Simulation summary

PBEsol+D3(BJ) gives tetragonal SrAgSi3 [I4mm] ((110) in-plane biaxial strain of +2.4%) an average DOS within approximately ±0.2 eV of the Fermi level of 0.226 states/eV per atom, a strain energy per atom of 8.881 meV/atom and a mean in-plane stress σ∥ (positive = tensile) of 3.197 GPa.
vdW-DF2 predicts that sudovikovite (platinum diselenide) has an average DOS within approximately ±0.2 eV of the Fermi level of 0.093 states/eV per atom.
r2SCAN meta-GGA predicts that tetragonal CdSn3 [I4/mmm] (remark: doubtful) has an average DOS within approximately ±0.2 eV of the Fermi level of 0.532 states/eV per atom and an average electron speed at the Fermi level of 10.61 10⁵ m/s.
r²SCAN+SOC gives CaZr2Pt2 [I4/mmm] an average DOS within approximately ±0.2 eV of the Fermi level of 0.460 states/eV per atom.
TPSS gives tetragonal HfMo5 [P4/mmm] an average DOS within approximately ±0.2 eV of the Fermi level of 0.523 states/eV per atom.
PBEsol+SOC predicts that cubic PtCoSi [F-43m] (constrained to the PtPdSi lattice) has an average DOS within approximately ±0.2 eV of the Fermi level of 0.702 states/eV per atom and a max. atomic spin moment ms of 0.001 Bohr magnetons.
DFT (PBEsol) gives orthorhombic Sn3HgS4 [Cmmm] an average DOS within approximately ±0.2 eV of the Fermi level of 0.205 states/eV per atom.
HSE03 gives CoNi5 [P4/mmm] (-0.8% uniaxial strain along [110]) an average DOS within approximately ±0.2 eV of the Fermi level of 0.431 states/eV per atom, a spin polarization near the Fermi level of -55.68 % and a max. atomic spin moment ms of 2.208 Bohr magnetons.
BEEF-vdW predicts that rhombohedral Y4CuZn2Al [R-3m] has an average DOS within approximately ±0.2 eV of the Fermi level of 0.928 states/eV per atom.
rSCAN predicts that orthorhombic CuPbSeTe [Pmn2_1] has an average DOS within approximately ±0.2 eV of the Fermi level of 0.496 states/eV per atom.
HISS predicts that trigonal Hf6N2O [P-31m] (under 7.5 GPa pressure) has an average DOS within approximately ±0.2 eV of the Fermi level of 0.478 states/eV per atom.
r²SCAN+D3(BJ)-ATM predicts that rhombohedral Sn2GaO [R3m] has an average DOS within approximately ±0.2 eV of the Fermi level of 0.347 states/eV per atom and an average electron speed at the Fermi level of 8.984 10⁵ m/s.
HSEsol gives BaRu2Sb2 [I4/mmm] an average DOS within approximately ±0.2 eV of the Fermi level of 0.226 states/eV per atom.
r²SCAN+SOC predicts that VNb3C2N2 [P4/mmm] has an average DOS within approximately ±0.2 eV of the Fermi level of 0.510 states/eV per atom.
DFT (PBEsol) gives RuNiPt2 [Fm-3m] an average DOS within approximately ±0.2 eV of the Fermi level of 1.299 states/eV per atom, an average electron speed at the Fermi level of 2.627 10⁵ m/s, a spin polarization near the Fermi level of -18.32 % and a max. atomic spin moment ms of 1.143 Bohr magnetons.
WC predicts that orthorhombic MoIrGe [Imma] has an average DOS within approximately ±0.2 eV of the Fermi level of 0.585 states/eV per atom.
DFT (PBEsol) gives CoBiSe [Pmn21] (on the lattice of CoBiTe) an average DOS within approximately ±0.2 eV of the Fermi level of 0.543 states/eV per atom.
HSE06 hybrid DFT gives cubic MnGe (manganese monogermanide) [P2_13] an average DOS within approximately ±0.2 eV of the Fermi level of 0.372 states/eV per atom, a spin polarization near the Fermi level of -14.40 % and a max. atomic spin moment ms of 4.106 Bohr magnetons. In experiments on it, the ordered moment is 1.83 μB (B20 cubic, for Mn, 10 K, neutron powder diffraction).
optB88-vdW predicts that ZrInAl2 [P4/mmm] has an average DOS within approximately ±0.2 eV of the Fermi level of 0.523 states/eV per atom.
BEEF-vdW predicts that orthorhombic TiMoGe [Pmmn] has an average DOS within approximately ±0.2 eV of the Fermi level of 0.628 states/eV per atom.
optB86b-vdW gives monoclinic SbTe5 [P2/m] ((001) in-plane biaxial strain of +2%) an average DOS within approximately ±0.2 eV of the Fermi level of 0.489 states/eV per atom.
DFT (PBEsol) predicts that rhombohedral AgInSe2 (silver indium selenide) [R-3m] (+1.5% [1-100] uniaxial strain, lateral dimensions fixed) has an average DOS within approximately ±0.2 eV of the Fermi level of 0.374 states/eV per atom, an average electron speed at the Fermi level of 4.600 10⁵ m/s, a strain energy per atom of 1.612 meV/atom and a stress along the uniaxial loading direction (positive for tension) of 1.587 GPa.
HSE12s+SOC gives trigonal CaLaPd2As2 [P-3m1] (+1.2% axial strain in the [11-20] direction) an average DOS within approximately ±0.2 eV of the Fermi level of 0.219 states/eV per atom, a strain energy per atom of 1.051 meV/atom and a stress along the uniaxial loading direction (positive for tension) of 1.288 GPa.
HSE06 hybrid DFT predicts that trigonal YCu2P2 [P-3m1] has an average DOS within approximately ±0.2 eV of the Fermi level of 0.394 states/eV per atom.